DFT results

compound	space group	system	theory	remark	highest zone-center phonon frequency [cm-1]	experimental value
AlCu	P4/mmm	-1.5% uniaxial strain along [110]	EAM (force field)	doubtful: it relaxed to a cell whose proportions differ from the given one's by over 8%; without LO-TO splitting	320	-
Ti2V2Si3Ni	Pm	-	PET-OMat-S (machine-learned potential)	without LO-TO splitting	441	-
Cu3Au-type PtNi3	-	-	GGA-PBEsol	without LO-TO splitting	265	-
wurtzite SiGe	P63mc	-1.2% uniaxial strain along [11-20]	Tersoff (force field)	without LO-TO splitting	455	Si0.5Ge0.5 (diamond-type random alloy, Fd-3m): highest zone-centre phonon = 490 cm⁻¹ (film, 300 K, Raman scattering)
VSi5C6	P3m1	-	PET-OMat-S (machine-learned potential)	without LO-TO splitting	881	-
ZrCl4	P2/c	-1% uniaxial strain along [100]	PBE+D3(BJ)	without LO-TO splitting	397	-
As3Sb	Pm	-	PET-OMAD-S+D3(BJ) (machine-learned potential)	without LO-TO splitting	207	-
ordered Ge0.5Si0.5O2	P2	-1.5% uniaxial strain along [001], other dimensions held	r²SCAN	without LO-TO splitting	1118	-
Ga2AsBi	P-4m2	-2.25% biaxial strain in the (110) plane	GGA-PBE	without LO-TO splitting	218	-
AgCu2Al	R-3m	-	optB88-vdW	without LO-TO splitting	291	-
AgIn	P-6m2	+4.5% biaxial strain in the (0001) plane	GGA-PBE	without LO-TO splitting	136	-
SiC	P6_3/mmc	at 2 GPa	rev-vdW-DF2	without LO-TO splitting	1010	SiC (3-layer polytype, F-43m) at ambient pressure: highest zone-centre phonon = 795 cm⁻¹ (Raman)
SrAuSi3	I4mm	-	PET-OMAD-S (machine-learned potential)	without LO-TO splitting	371	-
Ir3Pb	Pm-3m	-	r²SCAN	without LO-TO splitting	167	-
zinc-blende GaSb	F-43m	+2.4% biaxial strain in the (110) plane, other dimensions held	MACE-MPA-0+D3(BJ) (machine-learned potential)	without LO-TO splitting	198	GaSb (F-43m): highest zone-centre phonon = 226 cm⁻¹ (by Raman scattering, on a bulk sample)
CaNi2P2	I4/mmm	on the lattice of LaNi2P2	GGA-PBEsol	without LO-TO splitting	305	-
MgCd2CoO4	P3m1	-	MACE-MPA-0 (machine-learned potential)	not the ground state; without LO-TO splitting	552	-
Sr2AsH	P4/mmm	-	GGA-PBE	without LO-TO splitting	769	-
HfTiO4	I41/amd	-	GGA-PBEsol	without LO-TO splitting	915	-
tetragonal perovskite BaTiO3	-	+1.5% biaxial strain in the (100) plane, other dimensions held	GGA-PBEsol	without LO-TO splitting	531	unstrained BaTiO3 (P4mm): highest zone-centre phonon = 519 cm⁻¹ (polycrystal, Raman)
Pt2Si	I4/mmm	+0.8% biaxial strain in the (110) plane	PET-MAD-S 1.6 (machine-learned potential)	without LO-TO splitting	318	-
ordered InTe0.5Se0.5	-	freestanding sheet, -2% uniaxial strain in its plane, at right angles to a shortest lattice vector	SevenNet-l3i5 (machine-learned potential)	without LO-TO splitting	195	-
ordered Sn0.5Si0.5O2	F-43m	at 5 GPa	GGA-PBE	without LO-TO splitting	1132	-
InGaNAs	R3m	-	MACE-MPA-0 (machine-learned potential)	without LO-TO splitting	448	-
tetragonal GeO2	-	+4.5% shear strain between [100] and [001]	PET-MAD-S 1.6 (machine-learned potential)	without LO-TO splitting	844	unstrained GeO2 (rutile-type, P42/mnm): highest zone-centre phonon = 873 cm⁻¹ (300 K, micro-Raman spectroscopy)
rock-salt GaAs	Fm-3m	on the lattice of AlAs	GFN1-xTB (tight binding)	without LO-TO splitting	176	unstrained GaAs (F-43m): highest zone-centre phonon = 269 cm⁻¹ (far-infrared ellipsometry)
ordered Ta0.25Nb0.75N	Pmm2	-	GGA-PBE	without LO-TO splitting	588	-
TiTaO4	P-4m2	-	PET-OMat-S (machine-learned potential)	without LO-TO splitting	673	-
PbGe5C2	P3m1	-	GFN1-xTB (tight binding)	without LO-TO splitting	661	-
TlGaF4	I-4m2	-	GGA-PBEsol	without LO-TO splitting	576	-
ordered Mg0.25Cd0.75S0.375Se0.625	Cm	-	MACE-MPA-0 (machine-learned potential)	without LO-TO splitting	330	-
zinc-blende CdS	F-43m	-	r²SCAN	without LO-TO splitting	230	CdS (F-43m): highest zone-centre phonon = 246 cm⁻¹ (film, 4.1 nm, 100 K, in situ resonant Raman)